crystal, symmetry, method, remark, heat of formation [eV/atom], observed
ordered Cd0.5Hg0.25Zn0.25S, No. 38, hybrid DFT (HSE06), doubtful: it includes the strain energy of another functional's geometry, -0.64, -
MnNi4, No. 71, hybrid DFT (HSE06), doubtful: it relaxed to a cell whose proportions differ from the given one's by over 8%, -0.18, -
TiSnS2Se2, No. 164, DFT-LDA, -, -0.81, -
Be2Zn3CdSe4Te2, P1, DFT-LDA, doubtful: it includes the strain energy of another functional's geometry, -0.54, -
ZrMoSi4C6, No. 25, DFT-LDA, doubtful: it includes the strain energy of another functional's geometry, -0.01, -
HfZr2Se3Te3, No. 156, rev-vdW-DF2, -, -1.16, -
ordered In0.6Al0.4N, No. 119, DFT (PBEsol), -, -0.52, -
Ti2Pt2GePb, No. 160, DFT-LDA, -, -0.71, -
ZnPSe, No. 31, DFT (r2SCAN), -, -0.16, -
AuCuGa2Se4, No. 82, DFT (PBEsol), -, -0.37, -
Ag2FeSnS4, No. 42, hybrid DFT (HSE06), -, -0.47, "Ag2FeSnS4 (I-42m): formation enthalpy -0.4173 eV/atom (298 K, solid-state EMF)"
V2NP, No. 194, DFT (r2SCAN), -, -0.99, -
Ti6AgAu, Pm-3, r²SCAN-L, -, -0.12, -
CdAlAsSe, R3m, DFT-LDA, -, -0.50, -
ordered ZnSn0.5Ge0.5As2, No. 82, DFT (r2SCAN), -, -0.24, -
Cd2MnS3, No. 186, DFT (r2SCAN), not the ground state, -0.91, -
V2Ir3In, No. 123, r²SCAN+SOC, -, -0.42, -
Tl2SnZn2Te4, No. 12, PET-MAD-S 1.6 (machine-learned potential), -, -0.41, -
HfSiO4, No. 119, DFT (PBEsol), doubtful: two programs disagree under PBEsol, -3.12, "HfSiO4 (I41/amd): formation enthalpy -2050 kJ/mol, or -3.542 eV/atom (powder, 298 K, drop solution calorimetry)"
CdAu2Sn, No. 225, mBEEF, -, -0.08, -
KGaGe, No. 194, DFT (PBEsol), -, -0.20, -
Zr2Cd, No. 139, DFT (r2SCAN), -, -0.14, -
ZrVNb2N4, No. 25, hybrid DFT (HSE06), doubtful: it includes the strain energy of another functional's geometry, -1.28, -
RuCu2Ag, No. 216, DFT (r2SCAN), -, 0.50, -
LaRu2SiAs, I4mm, DFT (r2SCAN), -, -0.95, -
Ti4CuGaC2, No. 187, DFT (r2SCAN), -, -0.69, -
Cd2Zn2SeTe3, R3m, DFT (r2SCAN), -, -0.60, -
CsVSe2, No. 15, vdW-DF-cx, doubtful: it includes the strain energy of another functional's geometry, -0.92, -
chalcopyrite CuGaTe2, No. 122, r²SCAN+SOC, -, -0.34, "formation enthalpy -168.2 kJ/mol, or -0.4358 eV/atom"
Ag2Cu3Al2, C2/m, r²SCAN+SOC, -, -0.10, -
ordered ZrZnAgIn0.5Al0.5, No. 115, hybrid DFT (HSE06), doubtful: it includes the strain energy of another functional's geometry, -0.12, -
Ca3N2, No. 12, optB88-vdW, doubtful: it includes the strain energy of another functional's geometry, -1.03, Ca3N2 (Ia-3): formation enthalpy -436.4 kJ/mol (298 K)